DFT results

1. ordered Sn$_{0.25}$Si$_{0.25}$Ge$_{0.5}$ (space group No. 6), -2% [001] uniaxial strain: DFT-PBEsol lattice constant a 7.178 Å, b-axis lattice constant 4.134 Å, c-axis length 9.857 Å, crystal density 4.974 g/cm3, average nearest-neighbor distance ⟨d$_{NN}$⟩ 2.450 Å, shortest Sn–neighbor distance in the first coordination shell 2.584 Å
2. AlB2-type B$_{2}$Mo, (0001)-plane biaxial strain: -3%: BLYP volume 8.8 Å^3/atom [experimental value: unstrained B2Mo (P6/mmm): volume = 8.14 Å³/atom (diffraction)]
3. BaGeTi (space group No. 129): revPBE density of states within about 0.2 eV of the Fermi energy 1.198 states/eV per atom
4. CdCu$_{6}$Li (space group No. 123): PET-OMat-S (machine-learned potential) volume 13.0 Å^3/atom
5. H2CdO2, sheet, +2% biaxial strain in its plane: HSE06@PBE theoretical minimum direct band gap 3.891 eV
6. CoO$_{6}$Rb$_{2}$Te$_{2}$ (space group No. 12): PBE+U magnetic moment 0.00 μ_B/atom
7. GeHf$_{2}$O$_{8}$Sn (space group No. 8): DFT (LDA) conduction-band effective mass 0.46 m_0
8. cubic AlP: DFT-PBEsol crystal density 2.350 g/cm3, average nearest-neighbor distance ⟨d$_{NN}$⟩ 2.369 Å, lattice constant a 5.471 Å, average nearest-neighbor distance at the 4-coordinate P site 2.369 Å [experimental value: density = 2.4 g/cm³ (cubic, 300 K), a = 5.451 Å (sphalerite, 298 K)]
9. Pb3TiO5 (space group I4/mcm): MACE-MPA-0 (machine-learned potential) formation energy -1.82 eV/atom
10. zinc-blende BP (space group F-43m): HSE03 theoretical band gap E$_{g}$ 1.78 eV [experimental value: band gap = 2.0 eV (300 K)]
11. rutile TiO2 (space group P42/mnm): Buckingham (force field) total energy with respect to the P6222 structure -517.9 meV atom⁻¹
12. Bi$_{2}$KLiO$_{6}$ (space group No. 146): MACE-MPA-0 (machine-learned potential) formation energy -1.25 eV/atom
13. Al$_{5}$InN$_{6}$ (space group No. 8), biaxially strained by +2.4% in the (100) plane, cell otherwise fixed: DFT-PBEsol conduction-band effective mass 0.25 m_0
14. CdZn2S3 (space group P3m1): DFT-PBEsol theoretical band gap E$_{g}$ 1.39 eV
15. Y2InGaO6 (space group P-6m2), at 1.5 GPa: DFT (LDA) volume 12.8 Å^3/atom
16. Mg2GeSiO6 (space group R3): SevenNet-0 (machine-learned potential) C$_{44}$ 75.52 GPa, ν$_{VRH}$ 0.274, polycrystalline longitudinal sound velocity 8.417 km s⁻¹, transverse wave speed c$_{T}$ in a polycrystalline solid 4.696 km s⁻¹, Debye temperature from elastic constants 732.8 K